DFT results

HSE06 run on cubic PtGe in P213 finished: heat of formation = -0.38 eV per atom [measured: PtGe (Pnma): formation enthalpy -91 kJ/mol (by direct synthesis calorimetry)]
HSE06 run on rhombohedral Cu3Rb2KP2 in R-3m finished: heat of formation = -0.37 eV per atom
r²SCAN+rVV10 run on rhombohedral TaLaPb2O6 in R-3 finished: heat of formation = -2.57 eV per atom
PET-OMAD-S (machine-learned potential) run on orthorhombic AlGa3PAs3 in Pmm2 finished: heat of formation = -0.36 eV per atom
r²SCAN+rVV10 run on hexagonal Sc2S in P63/mmc finished: heat of formation = -1.37 eV per atom
r²SCAN+rVV10 run on orthorhombic Mn2Fr2BrCl5 in Amm2 (remark: not the ground state) finished: heat of formation = -1.97 eV per atom
PET-OMat-S (machine-learned potential) run on hexagonal CuAg in P63/mmc finished: heat of formation = 0.33 eV per atom
HSE06 run on AgAuAl2S4 in I-4 finished: heat of formation = -0.81 eV per atom